DFT results

compound, symmetry, system, measured, method, remark, result
Mg3Zn2Se5, I4/mmm, at 20 GPa, -, r²SCAN+rVV10, -, hole mass (harmonic mean over directions) 0.386 m_e
Y3In5N8, Cmm2, -, -, LDA, -, volume 12.9 Å³ per atom
cubic indium monoarsenide, F-43m, (111)-plane biaxial strain: +2.4%, unstrained InAs (F-43m): highest zone-centre phonon = 214.8 cm⁻¹, CHGNet 0.3.0 (machine-learned potential), without LO-TO splitting, highest zone-center phonon 119 cm⁻¹
CaRh2O4, Fd-3m, +1.5% shear strain between [001] and [110], -, PBE, -, computed smallest direct gap 1.349 eV
MgZnO2, R-3m, under uniaxial strain of +2% in the [1-100] direction, -, rigid-ion Morse (force field), without LO-TO splitting, highest zone-center phonon 699 cm⁻¹
Li3Pb, Fm-3m, -, -, r²SCAN+D3(BJ), -, density of states within about 0.2 eV of the Fermi level 0.302 states/eV per atom; mean Fermi velocity 8.771 10⁵ m/s; shear modulus (Hill average) 20.12 GPa; Young's modulus (Hill average) 49.03 GPa; elastic constant C11 39.63 GPa; elastic constant C12 23.79 GPa
Mg3CdS4, P-43m, "(111)-plane biaxial strain: -4.5%, cell clamped out of plane", -, LDA, -, electron effective mass 0.24 electron masses
WRuO4, Cmmm, -, -, PET-MAD-S 1.6 (machine-learned potential), -, volume 10.9 Å³ per atom
MgZn5O6, Cm, (001)-plane biaxial strain: -2.25%, -, PBE, -, "hole mass (harmonic mean over directions) 0.599 m_e; energy relative to the unstrained cell 6.917 meV/atom; mean in-plane stress, positive in tension -3.917 GPa"
Na2HCl, R-3m, (0001)-plane biaxial strain: +1%, -, PET-MAD-S 1.6 (machine-learned potential), -, "energy relative to the unstrained cell 0.604 meV/atom; mean in-plane stress, positive in tension 0.511 GPa"
Li3V3NbO8, C2/m, -, -, PBEsol, -, volume 9.5 Å³ per atom
In2GaSb3, P3m1, "(10-10)-plane biaxial strain: +4.5%, cell clamped out of plane", -, SevenNet-l3i5 (machine-learned potential), -, "energy relative to the unstrained cell 32.24 meV/atom; mean in-plane stress, positive in tension 3.085 GPa"